orthorhombic SrCu$_{2}$F$_{6}$ [Pnma]
functional: r²SCAN
ΔH$_{f}$: -2.62 eV/atom

triclinic Hf$_{2}$GeO$_{2}$ [P$\bar{1}$]
functional: r²SCAN
ΔH$_{f}$: -2.48 eV/atom

cubic V$_{6}$RuTl [Pm$\bar{3}$]
functional: r²SCAN
net magnetization: 0.00 Bohr magnetons per atom

AuHfTiO5 [Pbcn]
functional: HSE06
ΔH$_{f}$: -2.51 eV/atom

triclinic vanadium(IV) telluride (VTe$_{2}$) [P$\bar{1}$]
functional: r2SCAN+rVV10
net magnetization: 0.66 Bohr magnetons per atom

TiO [P-62m], no spin
functional: r2SCAN+U
ΔH$_{f}$: -2.60 eV/atom
experimental value: TiO (cubic, Fm-3m): formation enthalpy -519.7 kJ/mol (298 K)

rhombohedral MnIr$_{2}$Ga$_{4}$ [R$\bar{3}$m]
functional: r²SCAN
net magnetization: 0.49 Bohr magnetons per atom

tetragonal trimanganese diphosphide (Mn$_{3}$P$_{2}$) [P4$_{2}$/nmc]
functional: r2SCAN+rVV10
maximum magnetic moment on an individual atom: 3.88 Bohr magnetons
saturation magnetization: 0.00 T
lowest energy among non-FM spin configurations, referenced to FM: -297.4 meV per magnetic atom

orthorhombic strontium hafnium selenide (SrHfSe$_{3}$) [Cmcm]
functional: r2SCAN+rVV10
mass per unit volume: 6.58 g cm⁻³
energy above the convex hull of competing phases: 16 meV per atom
E$_{coh}$: 5.21 eV/atom

GeNb2O7 [C2/c]
functional: r2SCAN+rVV10
ΔH$_{f}$: -2.58 eV/atom

orthorhombic barium titanium trisulfide (BaTiS$_{3}$) [Pna2$_{1}$]
functional: r2SCAN+rVV10
shear modulus μ: 30 GPa
Young's modulus: 76 GPa

α-germanium monotelluride
functional: r2SCAN+rVV10
net magnetization: 0.00 Bohr magnetons per atom

LiAlH4 [P2/m], no spin
functional: r2SCAN+rVV10
V/N: 9.6 Å³/atom
experimental value: LiAlH4 (P21/c): volume 11.47 Å³/atom (diffraction)

monoclinic MnSb$_{2}$Se$_{5}$ [Cc]
functional: r2SCAN+rVV10
net magnetization: 0.39 Bohr magnetons per atom

cubic argentous oxide (Ag$_{2}$O) [Fd$\bar{3}$m]
functional: HSE06
ΔH$_{f}$: 0.03 eV/atom
experimental value: Ag2O (Pn-3m): formation enthalpy -31.05 kJ/mol, or -0.1073 eV/atom (298.15 K)

MnCrF7 [P-1]
functional: r2SCAN+U+rVV10
maximum magnetic moment on an individual atom: 2.42 Bohr magnetons
saturation magnetization: 0.00 T
lowest energy among non-FM spin configurations, referenced to FM: -2 meV per magnetic atom

orthorhombic Fe$_{3}$N$_{2}$S [Cmc2$_{1}$]
functional: r²SCAN
bulk modulus K: 121 GPa

PuCuHg [Imma]
functional: r²SCAN
mass per unit volume: 13.51 g cm⁻³
energy above the convex hull of competing phases: 168 meV per atom
E$_{coh}$: 2.62 eV/atom
density of states at the Fermi level: 1.08 per eV per atom

monoclinic Cs$_{8}$MoAs$_{14}$O$_{4}$ [C2]
functional: r2SCAN+rVV10
mass per unit volume: 4.15 g cm⁻³
energy above the convex hull of competing phases: 44 meV per atom
E$_{coh}$: 3.39 eV/atom

Cu2ThO4 [P42/nnm]
functional: r2SCAN+U
V/N: 12.4 Å³/atom

tetragonal lithium zinc arsenide (LiZnAs) [P4/nmm]
functional: the relaxation of a second structure type (r2SCAN)
computed Kohn–Sham gap change on transformation to the half-Heusler phase: 0.06 eV
ΔV/V$_{initial}$ (initial phase → half-Heusler): -1.4 %

Zn3FeO4 [C222]
functional: r2SCAN+U
mass per unit volume: 5.52 g cm⁻³
energy above the convex hull of competing phases: 321 meV per atom
density of states at the Fermi level: 0.02 per eV per atom

trigonal Sc$_{2}$Sn$_{3}$N$_{4}$ [P$\bar{3}$m1]
functional: r2SCAN+rVV10
net magnetization: 0.00 Bohr magnetons per atom

tetragonal LiBaSr$_{2}$Sc$_{2}$GaAs$_{2}$O$_{5}$ [I$\bar{4}$m2], (100) facet
functional: r²SCAN
E$_{vac}$ − E$_{F}$: 3.01 eV